Simulation summary

- Ga3Al2P3Sb2 (Imm2): PBEsol bulk modulus 70 GPa
- NbMoSeTe3 (P3m1), (0001) plane strained biaxially by +3%: N12-SX magnetic moment 0.1 μB/atom
- Al3Ge (Pm-3m): vdW-DF2 (remark: without LO-TO splitting) highest zone-center phonon 209 cm-1
- Gd6Ga2CO (Fm-3m): LDA+U density of states within about 0.4 eV of the Fermi level 0.393 states/eV per atom, spin polarisation near the Fermi level 1.16 %, largest spin moment on one atom 6.959 μB
- Sr2ScAlO6 (Fm-3m): HSE06 computed band gap 0.0 eV
- MgHf3N4 (Pm-3m), shear strain of +3.6% between the [001] and [110] directions: PET-OMAD-S (machine-learned potential) (remark: without LO-TO splitting) highest zone-center phonon 552 cm-1
- mercuric selenide (P3_221), uniaxial strain ε = -2.25% along [1-100]: PBEsol energy relative to the unstrained cell 1.272 meV/atom, uniaxial stress, positive in tension -0.734 GPa
- AgCuCdSiSe4 (I-4): HLE16 computed band gap 1.4 eV
- In5B2AsSb6 (R3m): PBEsol (remark: without LO-TO splitting) highest zone-center phonon 569 cm-1
- MgZnHfO4 (Imma): HSE06 computed band gap 5.1 eV
- RbAgO2 (Cmcm): PBEsol mean electronic relative permittivity 3.894, long-wavelength refractive index (mean over directions) 1.973
- Re9C2N (P-62m): PBEsol volume 12 Å³/atom
- Hf2Ta2CN3 (P4mm): HSE06 computed band gap 0.0 eV
- BaMgAg2Ga (Imm2): PBEsol density 6.245 g/cm³, mean distance to the nearest neighbour 2.826 Å, lattice constant a 4.207 Å, lattice constant b 4.653 Å, lattice constant c 12.15 Å, mean distance from the Ga site to its 5 nearest neighbours 2.717 Å
- Ti2Pt2GeSi (R3m), -1% biaxial strain in the (0001) plane: PBEsol (remark: without LO-TO splitting) highest zone-center phonon 333 cm-1
- CsTaOBrF3 (P1): HSE06+D3(BJ) bulk modulus 17 GPa
- V7Pt (I4/mmm): MACE-MPA-0 (machine-learned potential) lowest optical phonon at the zone centre (negative if imaginary) 123.5 cm⁻¹
- ordered Ge0.5Si0.5O2 (Cmmm), (001) plane strained biaxially by +2%: r2SCAN (remark: without LO-TO splitting) highest zone-center phonon 868 cm-1
- KMgAgTe2 (I-4m2): PBEsol bulk modulus 24 GPa
- AZTS (I-42m): r2SCAN formation energy -0.5 eV/atom
- MgCdSTe (R3m), +1% biaxial strain in the (0001) plane: HSE06 computed smallest direct gap 1.651 eV
- In5AlP4Sb2 (P3m1), uniaxial strain ε = +0.75% along [1-100]: r2SCAN+D3(BJ)-ATM+SOC energy relative to the unstrained cell 0.386 meV/atom, uniaxial stress, positive in tension 0.595 GPa
- V2PdN (R3m): HSE06 formation energy -0.8 eV/atom
- K2Sn2PSb (P3m1): optB86b-vdW (remark: doubtful: it includes the strain energy of another functional's geometry) formation energy -0.4 eV/atom
- FeCu2In4 (I4/mmm): r2SCAN+rVV10 (remark: not the ground state) magnetic moment 0.3 μB/atom
- Ge2SiC (P3m1): HSE06 lowest optical phonon at the zone centre (negative if imaginary) 59.31 cm⁻¹
- NbV3W2 (P3m1): HSE06 density of states within about 0.4 eV of the Fermi level 0.819 states/eV per atom, highest zone-centre vibration of the computed cell 303.3 cm⁻¹, energy of mixing from V2W and Nb2W in the P-3m1 structure 37.79 meV/atom
- Mg4SSe2Te (P-4m2), +1.6% uniaxial strain along [110]: r2SCAN energy relative to the unstrained cell 0.677 meV/atom, uniaxial stress, positive in tension 0.516 GPa
- LaNiGe3 (I4mm): HSE06 volume 19 Å³/atom
- Zn2PN3 (Cmc21), -1% uniaxial strain along [100]: HSE06 computed band gap 4.2 eV [expt.: unstrained Zn2PN3 (Cmc21): band gap 4.2 eV (powder, N K-edge X-ray emission and absorption spectroscopy)]
- MgZr3N (Pmmm), uniaxial strain ε = -1.2% along [100]: PET-OMAD-S (machine-learned potential) energy relative to the unstrained cell 1.328 meV/atom, uniaxial stress, positive in tension -1.892 GPa
- Sr2AuSb (Fm-3m): HSE06 (remark: doubtful: it includes the strain energy of another functional's geometry) formation energy -1.0 eV/atom